DFT results

According to DFT-PBE, Sn3CGe2 (I-4m2) has a density of states within about 0.2 eV of the Fermi level of 0.180 states/eV per atom.
At the DFT-PBEsol level, Al2TiTa (I4/mmm, #139) shows a density of states within about 0.2 eV of the Fermi level of 0.636 states/eV per atom and a mean Fermi velocity of 3.926 10⁵ m/s.
According to DFT-PBE, Ti3CrN4 (C2/m) has a density of states within about 0.2 eV of the Fermi level of 0.375 states/eV per atom, a spin polarisation near the Fermi level of -23.95 % and a largest spin moment on one atom of 1.597 μB.
At the DFT-r2SCAN level, AlB2-type WB2 shows a density of states within about 0.2 eV of the Fermi level of 0.443 states/eV per atom and a mean Fermi velocity of 7.618 10⁵ m/s.
According to DFT-r2SCAN, RuCoNi2 (Cc) has a density of states within about 0.2 eV of the Fermi level of 1.058 states/eV per atom, a spin polarisation near the Fermi level of -40.75 % and a largest spin moment on one atom of 1.980 μB.
According to DFT-PBE, Ta2TiC3 (Immm) (-1.5% biaxial strain in the (010) plane) has a density of states within about 0.2 eV of the Fermi level of 0.301 states/eV per atom, an energy relative to the unstrained cell of 12.02 meV/atom and a mean in-plane stress, positive in tension of -12.23 GPa.
At the DFT-PBEsol level, δ-NbN shows a density of states within about 0.2 eV of the Fermi level of 0.477 states/eV per atom, a shear modulus (Hill average) of 138.7 GPa, a Young's modulus (Hill average) of 365.9 GPa, an elastic constant C11 of 722.2 GPa, an elastic constant C12 of 144.6 GPa and an elastic constant C44 of 80.73 GPa. Experimentally, it has a shear modulus of 165 GPa (Voigt average of elastic constants measured by neutron scattering), a Young's modulus of 360 GPa (cubic, 298 K), a C11 of 608 GPa (295 K, neutron scattering), a C12 of 134 GPa (295 K, neutron scattering) and a C44 of 117 GPa (295 K, neutron scattering).
According to DFT-PBE, tetragonal RuSrO3 (I4/mcm, #140) (-1.2% isotropic strain within the (001) plane) has a density of states within about 0.2 eV of the Fermi level of 0.429 states/eV per atom, a spin polarisation near the Fermi level of -32.64 %, a largest spin moment on one atom of 1.323 μB, an energy relative to the unstrained cell of 3.218 meV/atom and a mean in-plane stress, positive in tension of -3.487 GPa. Measurements on unstrained RuSrO3 (perovskite, Pnma) find an ordered moment of 1.4 μB (for Ru, neutron diffraction).
At the DFT-PBEsol level, Fe3CoNi (Fmm2) (-3.6% biaxial strain in the (100) plane) (remark: doubtful) shows a density of states within about 0.2 eV of the Fermi level of 0.972 states/eV per atom.
According to revPBE, FeAlNi2 (P4/mmm, #123) (+3% strain along the [001] axis, no transverse cell relaxation) has a density of states within about 0.2 eV of the Fermi level of 0.763 states/eV per atom, a mean Fermi velocity of 3.225 10⁵ m/s, a spin polarisation near the Fermi level of -51.80 % and a largest spin moment on one atom of 2.841 μB.
According to DFT (LDA), TiS2 (P-3m1, #164) has a density of states within about 0.2 eV of the Fermi level of 0.215 states/eV per atom and a mean Fermi velocity of 3.913 10⁵ m/s.
At the SCAN level, SnGe3 (P63mc) (+3% uniaxial strain along [0001]) shows a density of states within about 0.2 eV of the Fermi level of 0.064 states/eV per atom.
At the DFT-r2SCAN level, B2 TiPt (Pm-3m) shows a density of states within about 0.2 eV of the Fermi level of 1.325 states/eV per atom and a mean Fermi velocity of 4.055 10⁵ m/s.
At the DFT-PBE level, RuTiSr2O6 (I4/m, #87) shows a density of states within about 0.2 eV of the Fermi level of 0.236 states/eV per atom, a spin polarisation near the Fermi level of -87.91 % and a largest spin moment on one atom of 1.069 μB.
According to WC, NiCu2Al (F-43m) (at 1.5 GPa) has a density of states within about 0.2 eV of the Fermi level of 0.396 states/eV per atom and a mean Fermi velocity of 8.159 10⁵ m/s.
At the MS2 level, a two-dimensional crystal of NiO (in-plane uniaxial ε = +2.4%, ⊥ shortest lattice translation) shows a density of states within about 0.2 eV of the Fermi level of 0.451 states/eV per atom, a spin polarisation near the Fermi level of -42.28 % and a largest spin moment on one atom of 1.164 μB.
According to AM05, Sn2CuAgNi4 (R-3m, #166) (+2.25% strain along the [0001] axis, no transverse cell relaxation) has a density of states within about 0.2 eV of the Fermi level of 0.534 states/eV per atom.
At the PBE+SOC level, AlB2-type HfB2 (P6/mmm, #191) (under 12 GPa) shows a density of states within about 0.2 eV of the Fermi level of 0.096 states/eV per atom.
According to DFT-PBE, Ni5Pt (P2/m, #10) (+1.5% [010] uniaxial strain) has a density of states within about 0.2 eV of the Fermi level of 1.663 states/eV per atom, a spin polarisation near the Fermi level of -74.47 %, a largest spin moment on one atom of 0.716 μB, an energy relative to the unstrained cell of 1.602 meV/atom and a uniaxial stress, positive in tension of 3.067 GPa.
At the DFT-r2SCAN level, AlIn3N2Sb2 (Cmm2, #35) (under 2 GPa) shows a density of states within about 0.2 eV of the Fermi level of 0.240 states/eV per atom.
At the DFT (LDA) level, CoFeB2 (Pmn21, #31) shows a density of states within about 0.2 eV of the Fermi level of 0.641 states/eV per atom, a spin polarisation near the Fermi level of -66.69 % and a largest spin moment on one atom of 1.119 μB.
At the DFT-PBE level, CrTi4N5 (R-3m, #166) (under 6 GPa) shows a density of states within about 0.2 eV of the Fermi level of 0.423 states/eV per atom, a spin polarisation near the Fermi level of -3.89 % and a largest spin moment on one atom of 2.201 μB.
At the DFT-r2SCAN level, VTi2CrC4 (C2/m, #12) (+1.6% biaxial (100) strain at constant perpendicular cell length) shows a density of states within about 0.2 eV of the Fermi level of 0.490 states/eV per atom, an energy relative to the unstrained cell of 10.28 meV/atom and a mean in-plane stress, positive in tension of 10.75 GPa.
According to DFT (LDA), PbBeAs2 (R3m, #160) has a density of states within about 0.2 eV of the Fermi level of 0.112 states/eV per atom.